First-principles data

When P2S3 (diphosphorus trisulfide) in P21/c is calculated with r²SCAN+rVV10, the calculated band-gap energy is 2.4 eV.

When the (102) facet of Fe2GaSi in P4/mmm is calculated with the study of adsorption in BEEF-vdW (on RPBE's structures), the standard deviation of the oxygen adsorption energy over the BEEF-vdW ensemble is 0.28 eV, the standard deviation of the carbon adsorption energy over the BEEF-vdW ensemble is 0.39 eV and the BEEF-vdW ensemble standard deviation of E_ads(C) − E_ads(O) is 0.55 eV.

When NaCuTe in P4/nmm is calculated with hybrid DFT (HSE06), the calculated band-gap energy is 1.7 eV.

We ran DFT (LDA) on Zr15MnSi16 in C2 and found that its shear modulus G is 95 GPa and its Young's modulus is 237 GPa.

We ran DFT (r2SCAN) on Y5In2O2 in Imma and found that its surface energy of the most stable facet and termination is 0.81 J m-2 and its work function Φ for the most stable facet and termination is 2.99 eV.

We ran G0W0 with spin-orbit coupling on Ca3WO6 (tricalcium tungstate) in P21/c and found that its calculated band-gap energy is 5.2 eV. In experiments on Ca3WO6 (P21/c), the band gap is 3.6 eV (powder, diffuse reflectance).

When CeNiSi2 in Cmcm is calculated with r²SCAN+rVV10, the formation enthalpy is -0.8 eV atom⁻¹.

We ran RPBE on the (101) facet of Ru2Ir2PtB5 in Imm2 (remark: on the Pt side of (101), next to B and Ru, at a higher saddle than the lowest, with the bond at 1.98 Å) and found that its RPBE transition-state energy for N2 dissociation is 2.434 eV.